First-principles data

Task: estimate the GFN1-xTB (tight binding) result for wurtzite BeTe [P63mc] (at 2 GPa) (remark: without LO-TO splitting).
Answer: highest optical phonon frequency at Γ 672 cm^-1
In the lab, BeTe (F-43m) shows a highest zone-centre phonon of 461 cm⁻¹ (film, Raman scattering).

Task: estimate the GGA-PBEsol result for Ti4Pt [No. 166] (remark: without LO-TO splitting).
Answer: highest optical phonon frequency at Γ 260 cm^-1